{"compound": "tetragonal GeIrPtSi", "space_group": "P4mm", "method": "PET-OMat-S (machine-learned potential)", "elastic constant C44 [GPa]": 86.88, "Hill-averaged Poisson ratio": 0.378}
{"compound": "PbCd5S2Se4", "space_group": "Cm", "system": "+1.5% uniaxial strain along [010], other dimensions held", "method": "DFT (r2SCAN)", "remark": "doubtful", "harmonic mean of the directional hole effective masses [m0]": 0.967}
{"compound": "D022 Al₃Ta", "space_group": "I4/mmm", "method": "DFT (r2SCAN)", "electronic density of states near the Fermi level (within about 0.2 eV) [states/eV per atom]": 0.138}
{"compound": "cubic BaFH", "space_group": "F4̄3m", "method": "DFT-LDA", "Hill-averaged Poisson ratio": 0.292, "polycrystalline longitudinal sound velocity [km/s]": 4.286, "polycrystalline transverse sound velocity [km/s]": 2.321, "Debye temperature ΘD from the average sound velocity [K]": 289.3}
{"compound": "Ba2PbSnO6", "space_group": "P4/mmm", "system": "+1% biaxial strain in the (001) plane, other dimensions held", "method": "DFT (PBEsol)", "remark": "doubtful", "electronic density of states near the Fermi level (within about 0.2 eV) [states/eV per atom]": 0.058}
{"compound": "YInGa4N6", "space_group": "Cm", "system": "+2.4% biaxial strain in the (010) plane", "method": "HSE06@PBE", "theoretical E_gap [eV]": 2.24}
{"compound": "tetragonal CuInSn", "space_group": "I4mm", "method": "PET-OMat-S (machine-learned potential)", "lowest Γ-point phonon frequency excluding acoustic modes (imaginary reported as negative) [cm^-1]": 40.23}
{"compound": "wurtzite TeZn", "method": "DFT (r2SCAN)", "remark": "without LO-TO splitting", "highest optical phonon frequency at Γ [cm^-1]": 176, "experiment": "TeZn (zinc blende, F-43m): highest zone-centre phonon 177 cm⁻¹ (single crystal, 300 K, off-resonance Raman)"}
{"compound": "K2PdC2", "space_group": "P-3m1", "method": "WC", "electron effective mass m* [m0]": 0.37}
{"compound": "rhombohedral Sb₂Se₂Te", "space_group": "R3̄m", "system": "+3% biaxial strain in the (0001) plane", "method": "PBE+D3(BJ)", "a-axis length [angstrom]": 4.232, "length of lattice vector c [angstrom]": 27.63, "theoretical density [g/cm^3]": 6.151, "nearest-neighbor distance averaged over all atoms [angstrom]": 2.908, "minimum first-shell distance around Te [angstrom]": 3.157, "longest center-to-vertex distance in the Te coordination polyhedron [angstrom]": 3.157, "experiment": "unstrained Sb2Se2Te (tetradymite type, R-3m): a = 4.105 Å"}
{"compound": "CdZnSeTe", "space_group": "P3m1", "system": "+3% biaxial strain in the (10-10) plane, other dimensions held", "method": "GLLB-SC", "theoretical E_gap [eV]": 0.96}
{"compound": "ScIn2GaO6", "space_group": "R3", "system": "-1.6% uniaxial strain along [11-20]", "method": "hybrid DFT (HSE06)", "theoretical Eg^dir [eV]": 4.424}
{"compound": "3R-WS2", "space_group": "R3m", "system": "at 0.5 GPa", "method": "PBE+D3(BJ)", "mean atomic volume [Å3/atom]": 17.2, "experiment": "WS2 (R3m) at ambient pressure: volume 17.74 Å³/atom (diffraction)"}
{"compound": "trigonal SSeW", "space_group": "P3̄m1", "method": "GFN1-xTB (tight binding)", "incompressibility [GPa]": 59}
{"compound": "tetragonal ErGdO₈V₂", "space_group": "I4̄m2", "method": "DFT (PBE)", "mean atomic volume [Å3/atom]": 13.8}
{"compound": "tetragonal Fe₂LaSi₂", "space_group": "I4/mmm", "method": "revPBE", "electronic density of states near the Fermi level (within about 0.2 eV) [states/eV per atom]": 0.698}
{"compound": "monoclinic NbS₇SeW₃", "space_group": "Pm", "system": "+1% uniaxial strain along [100]", "method": "PBE+D3(BJ)", "a-axis length [angstrom]": 5.612, "b lattice parameter [angstrom]": 3.201, "length of lattice vector c [angstrom]": 12.04, "theoretical density [g/cm^3]": 7.277, "nearest-neighbor distance averaged over all atoms [angstrom]": 2.425, "minimum first-shell distance around Se [angstrom]": 2.534}
{"compound": "NbMoRuCo", "space_group": "Pmmm", "method": "PET-OMat-S (machine-learned potential)", "mean atomic volume [Å3/atom]": 14.5}
{"compound": "trigonal Mg₃O₄Zn", "space_group": "P3m1", "system": "+1.5% biaxial strain in the (11-20) plane", "method": "DFT (PBE)", "harmonic mean of the directional hole effective masses [m0]": 0.992}
{"compound": "rhombohedral Fe₂O₃", "space_group": "R3̄c", "method": "revPBE", "electronic density of states near the Fermi level (within about 0.2 eV) [states/eV per atom]": 0.794, "spin polarisation of the electronic states near the Fermi level [%]": -98.89, "largest local spin magnetic moment μ_spin [μB]": 0.870, "experiment": "ordered moment 5 μB (α, corundum, for Fe, approximate, neutron diffraction)"}
{"compound": "tetragonal AlNbO₆Sr₂", "space_group": "P4/mmm", "method": "LAK", "theoretical Eg^dir [eV]": 1.443}
{"compound": "tetragonal Ge₃NiPt₂Ti₃", "space_group": "I4̄m2", "system": "+1.2% biaxial strain in the (001) plane", "method": "DFT (PBE)", "mean atomic volume [Å3/atom]": 17.2}
{"compound": "tetragonal AsLiMnO₄", "space_group": "I4̄", "system": "+1.6% uniaxial strain along [001], other dimensions held", "method": "DFT (PBE)", "remark": "doubtful", "harmonic mean of the directional hole effective masses [m0]": 8.883}
{"compound": "orthorhombic Al₂F₈KTl", "space_group": "Cmmm", "method": "PET-MAD-S 1.6 (machine-learned potential)", "mean atomic volume [Å3/atom]": 13.3}
{"compound": "tetragonal AgFOSr", "space_group": "P4/nmm", "system": "at 4 GPa", "method": "PET-OMat-S (machine-learned potential)", "lowest Γ-point phonon frequency excluding acoustic modes (imaginary reported as negative) [cm^-1]": -117.5}
{"compound": "monoclinic Cr₃O₈Sn", "space_group": "C2/m", "method": "DFT-LDA", "a-axis length [angstrom]": 8.812, "b lattice parameter [angstrom]": 5.923, "length of lattice vector c [angstrom]": 4.483, "theoretical density [g/cm^3]": 5.715, "nearest-neighbor distance averaged over all atoms [angstrom]": 1.885, "β (conventional cell) [deg]": 90.31}
{"compound": "InGaS2", "space_group": "P-6m2", "method": "PBE+D3(BJ)", "heat of formation [eV atom⁻¹]": -0.63}
{"compound": "semi-Heusler CuMnSb", "method": "WC", "remark": "not the ground state", "magnetic moment per atom [Bohr magnetons per atom]": 1.43}
{"compound": "rhombohedral Ga₂PSb", "space_group": "R3m", "system": "-2% biaxial strain in the (0001) plane", "method": "DFT-LDA", "theoretical E_gap [eV]": 0.00}
{"compound": "monoclinic CdMgO₃Zn", "space_group": "P2₁", "system": "+1.5% biaxial strain in the (001) plane", "method": "DFT (PBEsol)", "remark": "doubtful: it relaxed to a cell whose proportions differ from the given one's by over 8%", "theoretical E_gap [eV]": 0.98}
{"compound": "tetragonal Ba₂O₆SnTi", "space_group": "P4/mmm", "system": "+4.5% uniaxial strain along [110]", "method": "LAK", "E_strain [meV per atom]": 21.17, "uniaxial stress (tension positive) [GPa]": 11.13}
{"compound": "Cu2CdHfO4", "space_group": "C2/m", "system": "+3% biaxial strain in the (001) plane", "method": "DFT (PBE)", "remark": "doubtful", "E_strain [meV per atom]": 16.32}